Ga3BN3P (P3m1); PBEsol+D3(BJ)-ATM (remark: without LO-TO splitting); top zone-centre optical mode: 921 cm-1
Ti3Se2 (I4/mmm), with the lattice vectors of Hf3Se2; rVV10; lowest optical-branch frequency at the BZ center (negative for an imaginary mode): 63.40 cm-1
Sr2P2O7 (C2/m), +2.25% shear strain between [001] and [010]; r2SCAN+D4; strain energy per atom: 0.674 meV/atom; tangential stress: 0.659 GPa
Rb2Hg2TeSe (C2/m); optPBE-vdW; electron effective mass: 0.31 m0
Ni2CuIn (I-4m2); BEEF-vdW; DOS within ~0.2 eV of EF: 0.610 states/eV per atom; average Fermi velocity: 4.824 10⁵ m/s; orientationally averaged unscreened plasma frequency: 5.461 eV; Drude ħω_p (ab-plane component): 5.154 eV; Drude ħω_p (c-axis component): 6.029 eV; product of resistivity and electron mean free path, averaged over directions: 8.783 10⁻¹⁶ Ω m²
ZnN6 (C2), +3% uniaxial strain along [100], other dimensions held; DFT (r2SCAN); lowest optical-branch frequency at the BZ center (negative for an imaginary mode): 56.59 cm-1; average high-frequency dielectric constant: 2.867; directionally averaged long-wavelength refractive index: 1.693
GaAlO3 (R-3); DFT (r2SCAN); calculated smallest direct gap: 5.077 eV; vs observed: GaAlO3 (alloy, R-3c): band gap = 6.45 eV (film, XPS energy-loss onset)
BaSrSbI (R3m); DFT-PBEsol; hole conductivity effective mass (directional harmonic mean): 0.561 m0
KBC (P63/mmc); DFT-PBEsol; average volume per atom: 11.3 Å3/atom
LiNbO3-type ZnGeO3 (R3c), shear strain of +1.8% between the [1-100] and [11-20] directions; HSE06+BSE; BSE refractive index at 589 nm: 2.078
SnGeO4 (I-4m2); DD-r2SCANH; calculated smallest direct gap: 5.119 eV
CsKPdI4 (Pmmm); WC (remark: doubtful); hole conductivity effective mass (directional harmonic mean): 0.912 m0